First-principles data

* pyrite-type PtN2, uniaxial strain ε = +0.75% along [001]: HSE computed Eg^dir 2.612 eV
* SiGe (P-6m2), [0001]–[11-20] shear strain: +3.6%: DFT-LDA computed Eg^dir 0.540 eV
* CsTlTeSe4 (Cm): HSE computed Eg^dir 1.658 eV
* CuVO3 (Cm): B3PW91 computed Eg^dir 2.476 eV
* Cs2NaRhF6 (Fm-3m): r²SCAN50 computed Eg^dir 8.877 eV
* In2P2S2Te5Se (P1), uniaxial strain ε = -0.5% along [010]: DFT-LDA computed Eg^dir 0.651 eV
* LiHfIrGe (F-43m), on the lattice of LiHfIrSn: HSE12 computed Eg^dir 1.628 eV
* r-BN (R3m), -1% uniaxial strain along [11-20]: DD-RSH-CAM computed Eg^dir 7.316 eV [measured: BN (hexagonal (h-BN), P63/mmc): smallest direct gap 6.45 eV (film, doped, 300 K, photocurrent excitation spectroscopy)]
* Al4P2AsSb (R3m), +3% biaxial strain in the (0001) plane: r²SCAN50 computed Eg^dir 3.473 eV
* GaAl2PAs2 (P3m1), +2.4% biaxial strain parallel to (0001): GGA-PBEsol computed Eg^dir 0.959 eV
* Zn7S3Te4 (Imm2), [001]–[100] shear strain: +4.5%: DD-r²SCANH computed Eg^dir 1.722 eV
* delafossite YCuO2 (R-3m), +2% (11-20) biaxial strain, out-of-plane dimension fixed: r²SCAN+SOC computed Eg^dir 2.932 eV
* KC2O2 (C2/m): HSE computed Eg^dir 4.303 eV
* RbSnH (P21/m): HISS+SOC computed Eg^dir 1.080 eV, harmonic mean of the directional hole effective masses 0.564 m0
* Sr3Lu2Ag2O5Se2 (I4/mmm): HSE computed Eg^dir 2.187 eV
* Ti2Sn3S4Se6 (P3m1), on the lattice of Hf2Sn3S4Se6: BEEF-vdW (remark: doubtful: the gap is so narrow that the bands may be crossed or inverted) computed Eg^dir 0.026 eV